| Formula | Symmetry | System | Theory | Atomic volume [A^3/atom] | expt. |
|---|---|---|---|---|---|
| BeAl2SiN4 | Pc | - | HSE06 | 9 | - |
| tin iodide SnI₂ | #164 | - | r2SCAN+rVV10 | 41 | - |
| RbAuO | I4/mmm | - | r2SCAN | 24 | - |
| calcium iron cobalt silicide CaFeCoSi₂ | #119 | - | r2SCAN | 15 | - |
| La₃SbN | #194 | - | r2SCAN | 26 | - |
| scandium titanium nitride ScTi₃N₄ | #65 | - | r2SCAN | 10 | - |
| strontium calcium fluoride Sr₂CaF₆ | #139 | - | r2SCAN+rVV10 | 15 | - |
| barium titanium oxide BaTi₃O₇ | #15 | - | r2SCAN | 12 | - |
| NiSi₄B₂₈As₃₀ | #160 | - | r2SCAN | 14 | - |
| LaCeN3 | Cmcm | - | r2SCAN | 15 | - |
| K2ZrO2(O2) | P-1 | no spin | r2SCAN | 17 | - |
| niobium oxide Nb₂O₅ | #59 | - | r2SCAN+rVV10 | 14 | Nb2O5 (C2/c): volume 11.91 Å³/atom (diffraction) |
| TiGe₂₃N₃₂ | #12 | - | r2SCANh | 10 | - |
| Ag₃SiO₄ | #15 | - | r2SCAN | 13 | - |
| BaSrPd intermetallic | #62 | - | r2SCAN | 37 | - |
| Al₄Si₃P₈ | #156 | - | r2SCAN | 20 | - |
| tantalum nickel boride TaNiB₂ | #63 | - | r2SCAN | 9 | TaNiB2 (Pnma): volume 9.58 Å³/atom (diffraction) |
| SmTa26C27 | Fm-3m | - | r2SCAN | 11 | - |
| RbZrTi₄NbSi₁₀Sb₂ | #44 | - | r2SCAN | 18 | - |
| Ca₅Si₄B₃₀ | #65 | - | r2SCAN | 11 | - |
| siliceous ferrierite (SiO2) | Immm | - | r2SCAN | 19 | SiO2 (P3121): volume 12.58 Å³/atom (diffraction) |
| CuInSi₂P₄ | #121 | - | HSE06+D3 | 19 | - |
| In₁₂Ga₁₁Si₂P₂₃ | #156 | - | r2SCANh | 23 | - |
| Na2Mg5Al4P8 | P1 | - | r2SCAN | 21 | - |